First-principles data

At the DFT-PBEsol level, Cu4YCa [F-43m, no. 216] shows a cell volume per atom of 16.4 Å³/atom.
At the DFT-PBEsol level, CuZrMg [P4/nmm, no. 129] shows a ρλ figure of merit for basal-plane transport of 13.49 10⁻¹⁶ Ω m², a ρλ product along [001] of 15.63 10⁻¹⁶ Ω m², a Poisson's ratio νH in the Hill approximation of 0.255, a polycrystalline longitudinal elastic wave velocity vl of 4.865 km s⁻¹, a shear sound speed (polycrystalline) of 2.791 km s⁻¹ and a ΘD (elastic) of 350.5 K.
According to DFT-PBEsol, Ga2K2S2TeSe [Pm, no. 6] has an average of the 4 shortest interatomic distances from the K site of 3.124 Å.
At the DFT-HSE06 level, WMoSc2Mg2O8 [C2/m, no. 12] (uniaxial strain ε = -1.5% along [010]) (remark: not the ground state) shows a calculated minimum direct band gap of 2.007 eV, a largest local magnetic moment (spin contribution) of 1.726 μB, a strain energy per atom of 1.837 meV per atom and a σ (uniaxial, tension positive) of -3.390 GPa.
At the DFT-PBEsol level, In3BP4 [Pmm2] shows a calculated minimum direct band gap of 0.459 eV.
According to rVV10, PtSnTiS6 [R3, no. 146] (2 GPa) has a cell volume per atom of 20.3 Å³/atom.
At the DFT-PBEsol level, AgZr2Sc2 [I4/mmm, no. 139] shows an electrical resistivity at 300 K of 60.5 μΩ cm.
At the DFT-HSE06 level, Al3PtTi2 [P3m1, no. 156] shows a cell volume per atom of 16.2 Å³/atom.
At the DFT-r2SCAN level, BiKSe2 [R3m, no. 160] (1.5 GPa) shows a volume change of -3.785 %.
At the SevenNet-0 (machine-learned potential) level, InCuSi2O6 [R32, no. 155] shows a K0 of 195 GPa.
According to MS0, Sc3As2S [Immm] (remark: doubtful: the average over energy may be far from the value at the Fermi level itself, and can even change the other way) has a DOS near EF (about ±0.2 eV) of 0.280 states/eV per atom.
At the PET-OMAD-S (machine-learned potential) level, SnSiGe5C [Cm, no. 8] shows a ΔHf of 0.28 eV/atom.
According to DFT-r2SCAN, Ti2AlSb3 [P-4m2] has a ρλ product along [001] of 90.95 10⁻¹⁶ Ω m².
At the OFR2 level, FePt2Ni [P4/mmm] shows a DOS near EF (about ±0.2 eV) of 0.772 states/eV per atom, a ⟨vF⟩ of 3.667 10⁵ m/s, an electron spin polarization in an energy window around EF of -53.73 % and a largest local magnetic moment (spin contribution) of 3.204 μB.
Experimentally, Ti0.5Si0.5O2 (alloy) has a static permittivity of 23 (sol-gel film calcined at 600 C, 0.5 kHz to 13 MHz, approximate). At the DFT-PBEsol level, titanium orthosilicate [I41/a, no. 88] shows a low-frequency dielectric constant of 22.6.
Measurements on BaS2 (C2/c) find an optical gap of 2.7 eV (give or take 0.1, taken as an indirect gap, at room temperature, from a Tauc plot of transmittance, on a polycrystalline film). At the DFT-HSE06 level, barium disulfide [Immm, no. 71] (+1.2% equibiaxial strain in (010)) shows a calculated VBM–CBM gap of 2.09 eV.
At the MACE-MPA-0 (machine-learned potential) level, CdAuCuGeS3Te [P1, no. 1] (4 GPa) (remark: without LO-TO splitting) shows a highest optical phonon frequency at Γ of 336 cm^-1.
According to DFT (LDA), Ga2Al2AsSb3 [Pmm2, no. 25] has a highest zone-center phonon frequency of the computed cell of 342.3 cm^-1.
At the SCAN level, AuAlS2 [C2/c] (remark: doubtful: it includes the strain energy of another functional's geometry) shows a ΔHf of -0.85 eV/atom.
According to HSE06+D3(BJ), Bi2Cu2O2SSe [P4mm, no. 99] (uniaxial strain ε = -1.2% along [001]) has a wavenumber of the lowest-lying optical phonon at the Brillouin zone centre (negative if imaginary) of 59.35 cm^-1.
According to SG4, Ga2BiLaO6 [R3, no. 146] has a cell volume per atom of 11.8 Å³/atom.
At the r2SCAN+rVV10 level, AlPtF6 [C2/m, no. 12] shows a ΔHf of -2.43 eV/atom.
At the AM05 level, AlIr2VY [I-4m2, no. 119] shows a ΔHf of -0.66 eV/atom.
At the HISS level, Mo4HfSc [F-43m, no. 216] shows a cell volume per atom of 17.8 Å³/atom.